{"formula": "zinc-blende GaSb", "sg": "F-43m", "case": "+1.6% uniaxial strain along [001], other dimensions held", "xc": "PBE+D3", "lowest optical phonon at the zone centre (negative if imaginary) [cm⁻¹]": 209.0}
{"formula": "CoNiTaSi", "sg": "P4mm, no. 99", "xc": "DFT (LDA)", "energy of formation [eV/atom]": -0.35}
{"formula": "La2Ni2Ga3Al", "sg": "Amm2", "xc": "DFT-PBE", "density of states within about 0.2 eV of the Fermi level [states/eV per atom]": 0.689}
{"formula": "Ga2AlAs3", "sg": "I-4m2", "case": "+3% biaxial strain in the (001) plane, other dimensions held", "xc": "DFT-PBE", "remark": "doubtful: the gap is so narrow that the bands may be crossed or inverted", "calculated band gap [eV]": 0.14}
{"formula": "Ga7P6As", "sg": "Imm2, no. 44", "xc": "DFT-PBE", "mean electron mass [m_e]": 0.09}
{"formula": "AuMnC2O6", "sg": "R-3, no. 148", "case": "pressure: 20 GPa", "xc": "DFT-r2SCAN", "net moment [μB/atom]": 0.40}
{"formula": "Sc4Te3", "sg": "R-3m, no. 166", "xc": "DFT-PBEsol", "remark": "doubtful: the result may have an error that comes from the set-up or the analysis", "mean distance from the Sc site to its first shell of neighbours [Å]": 2.886}
{"formula": "TaNbO5", "sg": "Cmcm", "xc": "HSE03", "calculated smallest direct gap [eV]": 2.347}
{"formula": "Ge2BiSb3Te8", "sg": "Pm, no. 6", "case": "-2.4% biaxial strain parallel to (001)", "xc": "rev-vdW-DF2", "volume [Å³/atom]": 30.8}
{"formula": "YIn2N3", "sg": "Immm, no. 71", "xc": "DFT-PBEsol", "remark": "doubtful", "static permittivity": 42.9}
{"formula": "Ti2NbC2N", "sg": "I4mm, no. 107", "xc": "WC", "remark": "doubtful: it includes the strain energy of another functional's geometry", "energy of formation [eV/atom]": -1.27}
{"formula": "Mn6PtNi5", "sg": "P2/m, no. 10", "case": "-3.6% biaxial strain parallel to (010)", "xc": "PET-OMat-S (machine-learned potential)", "volume [Å³/atom]": 12.8}
{"formula": "Cs2NaCoF6", "sg": "Fm-3m, no. 225", "xc": "PET-OMat-S (machine-learned potential)", "volume [Å³/atom]": 16.9}
{"formula": "YScInN3", "sg": "I4mm, no. 107", "case": "-1% biaxial strain parallel to (100)", "xc": "DFT-PBE", "volume [Å³/atom]": 13.0}
{"formula": "HfCrN2", "sg": "P-6m2", "xc": "DFT-PBEsol", "energy of formation [eV/atom]": -1.00}
{"formula": "AgCoO2", "sg": "P4/mmm, no. 123", "case": "pressure: 8 GPa", "xc": "DFT-PBE", "remark": "not the ground state", "density of states within about 0.2 eV of the Fermi level [states/eV per atom]": 1.024, "mean Fermi velocity [10⁵ m/s]": 2.354, "spin polarisation near the Fermi level [%]": -66.38, "largest spin moment on one atom [μB]": 2.581}
{"formula": "ordered Al0.5Ga0.5BN2", "sg": "Amm2, no. 38", "xc": "PW91", "mean electron mass [m_e]": 0.48}
{"formula": "ordered Zr0.25Hf0.75Si", "sg": "Cmc21, no. 36", "case": "ordering with Cmc21 symmetry, 40% of pairs unlike", "xc": "DFT-r2SCAN", "energy of formation [eV/atom]": -0.89}
{"formula": "In2AlAs3", "sg": "I-4m2, no. 119", "xc": "DFT-PBE", "volume [Å³/atom]": 27.4}
{"formula": "Ba2YBiO6", "sg": "P4/mmm, no. 123", "xc": "MACE-MPA-0+D3(BJ) (machine-learned potential)", "elastic constant C44 [GPa]": 52.97, "Poisson's ratio (Hill average)": 0.256, "longitudinal speed of sound in a polycrystal [km/s]": 5.404, "transverse speed of sound in a polycrystal [km/s]": 3.095, "elastic Debye temperature [K]": 404.2}
{"formula": "LiCo6P4", "sg": "P-6m2", "xc": "WC", "density of states within about 0.4 eV of the Fermi level [states/eV per atom]": 0.592}
{"formula": "Pb2SSe", "case": "sheet, +2% biaxial strain in its plane", "xc": "DFT-PBE", "remark": "doubtful", "ionization energy [eV]": 4.64}
{"formula": "cubic CaZrO3", "xc": "PBE0@PBE", "calculated smallest direct gap [eV]": 6.354}
{"formula": "Zr2Si4CGe5", "sg": "P3m1", "xc": "revPBE", "remark": "doubtful: it includes the strain energy of another functional's geometry", "energy of formation [eV/atom]": 0.30}
{"formula": "rock-salt ScN", "sg": "Fm-3m, no. 225", "xc": "DFT-PBE", "remark": "doubtful", "mean distance to the nearest neighbour [Å]": 2.259}
{"formula": "LaC6", "sg": "P63/mmc, no. 194", "xc": "DFT-PBEsol", "density [g/cm³]": 4.580, "mean distance to the nearest neighbour [Å]": 1.628, "lattice constant a [Å]": 4.319, "lattice constant c [Å]": 9.470, "mean distance from the La site to its 12 nearest neighbours [Å]": 2.771}
{"formula": "2H-WSe2", "case": "-2.4% biaxial strain parallel to (0001)", "observed": "unstrained WSe2 (P63/mmc): volume 20.26 Å³/atom (diffraction)", "xc": "optB88-vdW", "volume [Å³/atom]": 20.7}
{"formula": "InCuO", "sg": "Cmme", "xc": "WC", "remark": "doubtful", "density of states within about 0.2 eV of the Fermi level [states/eV per atom]": 0.110}
{"formula": "WSeS", "case": "sheet, +2.25% uniaxial strain along a shortest lattice vector", "xc": "LAK", "hole mass (harmonic mean over directions) [m_e]": 0.411}
{"formula": "K2PbSnBr6", "sg": "P4/mmm, no. 123", "case": "pressure: 2 GPa", "xc": "DFT-PBE", "calculated smallest direct gap [eV]": 0.628}
{"formula": "CaCu2O2", "sg": "I41/amd, no. 141", "xc": "PBE+D3(BJ)", "calculated band gap [eV]": 1.57}
{"formula": "PbCdSSe", "sg": "R3m, no. 160", "case": "+3% biaxial strain parallel to (0001)", "xc": "r2SCAN+rVV10", "volume [Å³/atom]": 25.4}